Simulation summary

IrRhZn4Si2 [P-6m2] by DFT (PBEsol) => bulk modulus 161 GPa
Ni$_{2}$Pt$_{4}$Fe$_{3}$(100) surface [C2/m], thickness t = 7.8 Å by HSE12s => work function 4.4 eV
Fe$_{2}$Ba$_{2}$OS$_{2}$F$_{2}$ [I4/mmm] by r2SCAN meta-GGA => lattice constant a 4.104 Å, lattice constant c 19.23 Å; vs experiment: a = 4.124, c = 19.088 Å
Ag$_{2}$Ca$_{4}$Sr(100) surface [P2$_{1}$/m], thickness t = 7.7 Å by MS0 => density of states within about 0.2 eV of the Fermi level 0.758 states/eV per atom
InV$_{4}$C$_{2}$As [P$\bar{6}$m2] by HSE06 hybrid DFT (remark: doubtful: it includes the strain energy of another functional's geometry) => formation energy -0.6 eV per atom
CuCaAs(11$\bar{2}$0) surface [P$\bar{6}$m2], thickness t = 8.1 Å by DFT (PBEsol) => work function 3.6 eV
Al$_{7}$AgLa$_{2}$ [P4mm], neutral vacant Al site ($\mathrm{Va_{Al}}$) (site 4 of 5), 40 atoms per supercell, pure elements as reference by rev-vdW-DF2 (remark: doubtful: it includes the strain energy of another functional's geometry) => formation energy 1.1 eV
BeO [F-43m], (110) surface, 13.4 Å film by r2SCAN meta-GGA => calculated band gap 6.6 eV; vs experiment: bulk BeO (wurtzite, P63mc): band gap = 10.6 eV
NaLaTi2O6 [R3] by evGW@r2SCAN => calculated widest gap near the Fermi level 4.311 eV, calculated gap between filled and empty levels 4.311 eV
alpha-PbO2-type TiO$_{2}$(110) surface, thickness t = 10.5 Å by r2SCAN+rVV10 => ionization energy 7.6 eV; vs experiment: TiO2 (P42/mnm): ionisation energy = 8 eV ((110) face)
BiTeS(110) surface [C2/m], thickness t = 8.2 Å by optPBE-vdW (remark: doubtful) => work function 4.4 eV
VCsS$_{2}$O$_{8}$ [P$\bar{3}$], neutral S self-interstitial ($\mathrm{S_{i}}$), 36 atoms per supercell, pure elements as reference by r2SCAN meta-GGA => formation energy 2.6 eV